compound & symmetry & method & volume [Å³/atom] & expt. \\
\hline
orthorhombic Sr2IrAl & Amm2 & r2SCAN & 29.3 & - \\
HfTe2Se & P21/m & r²SCAN+rVV10 & 28.1 & - \\
1T-NbS2 & P-3m1 & optB86b-vdW & 19.0 & - \\
PbGe2Br3Cl3 & P1 & optB86b-vdW & 29.3 & - \\
orthorhombic CsLaCdTe3 & Cmcm & r2SCAN & 41.0 & volume 39.28 Å³/atom (293 K, diffraction) \\
orthorhombic BaSbS2F & Pmn2_1 & r²SCAN+rVV10 & 24.8 & - \\
orthorhombic CuHgSeBr & Pmma & r²SCAN+D4 & 25.6 & volume 25.45 Å³/atom (diffraction) \\
KBa2 & P63/mmc & r2SCAN & 75.6 & - \\
tetragonal Ti3NbSb2 & P-4m2 & PBEsol & 18.5 & - \\
hexagonal MoPN & P6_3mc & r2SCAN & 12.3 & - \\
hexagonal Mn2SbAs & P-6m2 & r2SCAN & 19.6 & - \\
tetragonal SrGa2Te4 & I422 & r2SCAN & 33.5 & SrGa2Te4 (Cccm): volume 32.54 Å³/atom (diffraction) \\